With r2SCAN, of the electrons alone, at long wavelengths, we obtain for B$_{2}$KO$_{6}$P [Cc] a birefringence of 0.055 and a refractive index of 1.485.

With r2SCAN+rVV10, we obtain for antiperovskite Ca$_{3}$GeN (remark: the magnetic order is undecided) a net moment of 0.1 μB per atom.

Calculations on MgIn2 [P4/mmm] with r2SCAN, for the best-conducting or the mean polarisation yield an energy of the lowest plasmon for the best-conducting or the mean polarisation of 11.53 eV.

With r2SCAN+rVV10, we obtain for cesium silver chloride (CsAgCl$_{3}$) [I4/mmm] a width of the clear window above the lowest plasmon of 0.00 eV, a width of the hyperbolic range of photon energy of 0.00 eV, a chroma C* of 43, a lightness L* of 47, a redness a* of 12 and a yellowness b* of 42.

Calculations on rubidium silver cadmium arsenide (RbAgCd$_{4}$As$_{2}$) [R$\bar{3}$m] with r2SCAN meta-GGA yield a density of 6.06 g/cm³, an energy above competing phases of 40 meV/atom, a cohesive energy of 1.97 eV/atom and a states at Fermi level of 0.11 per eV per atom.

With at 0 K, r2SCAN, we obtain for zinc molybdenum nitride (Zn$_{3}$MoN$_{4}$) [Pmn2$_{1}$] a largest clamped Pockels coefficient r of 1.95 pm/V, a largest clamped n³r of 38.0 pm/V and a clamped n³r over the permittivity along the field in the best direction of 2.75 pm/V.

With r2SCAN+rVV10, we obtain for potassium gallium telluride (KGaTe$_{2}$) [I$\bar{4}$2d] a computed band gap of 1.8 eV.

With a learned potential, quasi-harmonic to first order, on a structure that the potential relaxed and DFT didn't, we obtain for cobalt germanide (Co$_{3}$Ge$_{7}$) [Im$\bar{3}$m] a thermal expansion along c at 300 K by a learned potential of 13.6 10⁻⁶/K.

Calculations on NbON [I41md] with r2SCAN meta-GGA yield a computed least direct gap of 1.81 eV. In the lab, NbON (P21/c) shows a band gap of 2.1 eV (film).

With HSE06 hybrid DFT, we obtain for InOI [Pmmn] a computed least direct gap of 2.25 eV.

With r2SCAN+rVV10, we obtain for AgGaTeSe [Cc] an energy of formation of -0.4 eV per atom.

With r2SCAN meta-GGA, we obtain for AsLiSSi [P3m1] a net moment of 0.0 μB per atom.

With HSE06 hybrid DFT, we obtain for BaCa6O7 [Immm] a computed band gap of 3.8 eV.

Calculations on K2Ga2Sb2O7 [P-3] (gap: G0W0) with the Bethe-Salpeter equation (on r2SCAN's bands, from G0W0's gap) yield a computed photon energy of the first bright exciton (counted from G0W0's gap) of 4.71 eV.

Calculations on ordered GaGe$_{0.5}$Si$_{0.5}$S [P2$_{1}$/m] with a calculation of effective masses (r2SCAN on HSE06's structure, without spin-orbit coupling) yield a mean mass of the heavier carrier in r2SCAN of 0.35 mₑ.

Calculations on BaO$_{6}$Te$_{2}$ [P312] with r2SCAN+rVV10 with independent particles and HSE06's gap yield an electronic permittivity by independent particles of 4.18, a Abbe number of 16.4, a spread of the onset of absorption between polarisations of 0.09 eV and an absorption coefficient at 589 nm of 0.00 per μm.

Calculations on ZrTcGa intermetallic [Imma] with PBEsol with the coupling to phonons yield a Sommerfeld coefficient γ of 6.41 mJ/(mol K²).

With r2SCAN with spin-orbit coupling, we obtain for ClInTe [Pm] a Rashba coefficient of the conduction edge in r2SCAN of 0.01 eV Å and a valley splitting of the valence edge in r2SCAN of 0.000 meV.

Calculations on cesium arsenide (CsAs) [P$\bar{6}$2m] with r2SCAN+rVV10 yield a net moment of 0.0 μB per atom.

Calculations on NaNiH3 [Pm-3m] with r2SCAN meta-GGA yield a cohesive energy of 2.77 eV/atom.

Calculations on NiPtCuAl intermetallic [Pmmm] with r2SCAN meta-GGA yield a volume of 13 Å³ per atom.

With a learned potential, harmonic, on a structure that the potential relaxed and DFT didn't, we obtain for Al$_{2}$B$_{2}$KLiO$_{7}$ [P312] a lowest optical phonon at Γ (negative if imaginary) by a learned potential of 69 cm⁻¹, a highest phonon at Γ without the LO shift by a learned potential of 1286 cm⁻¹, a lowest phonon among the waves that double the cell (negative if imaginary) by a learned potential of 32 cm⁻¹, a most imaginary phonon (negative, or 0 if there is none) by a learned potential of 0 cm⁻¹, a top of the phonon spectrum by a learned potential of 1426 cm⁻¹ and a mean phonon frequency by a learned potential of 528 cm⁻¹.

With r2SCAN meta-GGA, we obtain for MgPdPb [F-43m] an energy of formation of -0.4 eV per atom.

With r2SCAN+rVV10, we obtain for rhodium antimonide (RhSb) [P6$_{3}$/mmc] a net moment of 0.0 μB per atom.